NdAuIn in P-62m, #189 / r²SCAN / shear modulus: 31 GPa / Young's modulus: 82 GPa
LaNiIn in Pnma / GGA-PBEsol / shear modulus: 26 GPa / Young's modulus: 71 GPa
Ge31NbTe8Se24 in R3m, #160 / r2SCAN+rVV10 / shear modulus: 24 GPa / Young's modulus: 59 GPa
RbNiO2 in C2/m, #12 / r2SCAN+U / shear modulus: 16 GPa / Young's modulus: 43 GPa
Na6Sr4TaSbO12 in F222, #22 / r²SCAN / shear modulus: 52 GPa / Young's modulus: 130 GPa
Zr2Ta3C4Bi2 in P-3m1, #164 / GGA-PBEsol / shear modulus: 61 GPa / Young's modulus: 155 GPa
LiMgAl4V6O16 in R-3m, #166 / r²SCAN / shear modulus: 97 GPa / Young's modulus: 251 GPa
InNb6Te3Se5 in P-6 / r²SCAN / shear modulus: 48 GPa / Young's modulus: 119 GPa
LaYZr2S6 in P21/m / r²SCAN / shear modulus: 43 GPa / Young's modulus: 110 GPa
TaGe2 in P6_222, #180 / r²SCAN / shear modulus: 116 GPa / Young's modulus: 282 GPa
Ti2CN in P4/nmm, #129 / r²SCAN / shear modulus: 212 GPa / Young's modulus: 508 GPa; vs observed: Ti2CN (alloy, Fm-3m): Young's modulus = 430 GPa (sound velocity)
Ga3Sb17 in Cm / r2SCAN+rVV10 / shear modulus: 28 GPa / Young's modulus: 69 GPa
NaBC6 in P-6, #174 / r²SCAN / shear modulus: 77 GPa / Young's modulus: 186 GPa
TlZnOF3 in Pmn2_1, #31 / r2SCAN+rVV10 / shear modulus: 28 GPa / Young's modulus: 76 GPa
PdAsP in Pbcn, #60 / r²SCAN / shear modulus: 52 GPa / Young's modulus: 135 GPa
Na5O2(OH) in Cmc2_1, #36 / r2SCAN+rVV10 / shear modulus: 19 GPa / Young's modulus: 50 GPa
NiAs-type AlAs in P6_3/mmc, #194 / r²SCAN / shear modulus: 43 GPa / Young's modulus: 111 GPa; vs observed: AlAs (F-43m): shear modulus = 42.4 GPa, Young's modulus = 116 GPa
CsTa4Te8 in P-6m2, #187 / r2SCAN+rVV10 / shear modulus: 13 GPa / Young's modulus: 34 GPa
RbNaDy2O4 in P6_3mc, #186 / r²SCAN / shear modulus: 40 GPa / Young's modulus: 103 GPa
TlGa26SbAs26 in F-43m, #216 / GGA-PBEsol / shear modulus: 41 GPa / Young's modulus: 103 GPa
15R-SiC in R3m / r²SCAN / shear modulus: 203 GPa / Young's modulus: 469 GPa; vs observed: Young's modulus = 442 GPa (15R, single crystal, 298 K, nanoindentation, Lely platelet); SiC (α, P63mc): shear modulus = 177 GPa (ceramic, sintered)
HfCo15Ga16 in Fm-3m, #225 / r²SCAN / shear modulus: 71 GPa / Young's modulus: 188 GPa
Na7InCl8 in P4/mmm, #123 / r2SCAN+rVV10 / shear modulus: 14 GPa / Young's modulus: 36 GPa
PtAu7 in Fm-3m / r²SCAN / shear modulus: 27 GPa / Young's modulus: 77 GPa